Sn₃SSe₂ [Immm, no. 71] by DFT-r2SCAN -> atomic volume 26.4 Å³/atom
NaGa₄ [I4/mmm, no. 139], +0.5% [001] uniaxial strain by AM05 -> atomic volume 19.9 Å³/atom; vs experiment: unstrained NaGa4 (I4/mmm): volume = 20.17 Å³/atom (diffraction)
niobium(III) nitride [Fm-3m, no. 225], at 9 GPa by MS2 -> atomic volume 10.6 Å³/atom; vs experiment: NbN (Fm-3m) at ambient pressure: volume = 10.52 Å³/atom (diffraction)
CrMoN₂ [P6₃/mmc, no. 194], +2.4% (0001) biaxial strain by CHGNet 0.3.0 (machine-learned potential) -> atomic volume 9.3 Å³/atom
ordered ZnS₀.₈₇₅Te₀.₁₂₅ [P3m1, no. 156] by MACE-MPA-0 (machine-learned potential) -> atomic volume 21.2 Å³/atom
MnFe₄Co₃ [Pm, no. 6] by DFT-PBEsol -> atomic volume 11.1 Å³/atom
AlB₃N₃As [P3m1, no. 156], at 1 GPa by GFN1-xTB (tight binding) -> atomic volume 10.9 Å³/atom
Ge₅C₃ [P3m1, no. 156] by GFN1-xTB (tight binding) -> atomic volume 16.0 Å³/atom
antifluorite sodium monoxide, +1.2% [111] uniaxial strain by DFT-PBE -> atomic volume 14.7 Å³/atom; vs experiment: unstrained Na2O (Fm-3m): volume = 14.25 Å³/atom (diffraction)
Ba₂BiTaO₆ [Amm2, no. 38] by MACE-MPA-0 (machine-learned potential) -> atomic volume 17.3 Å³/atom
titanium disulphide [P-3m1, no. 164], +2.4% (0001) biaxial strain by GFN1-xTB (tight binding) (remark: doubtful: it relaxed to a cell whose proportions differ from the given one's by over 8%) -> atomic volume 17.9 Å³/atom; vs experiment: unstrained TiS2 (P-3m1): volume = 19.14 Å³/atom (diffraction)
ScZnTlC2 [P-4m2], at 20 GPa by MACE-MPA-0 (machine-learned potential) -> atomic volume 14.0 Å³/atom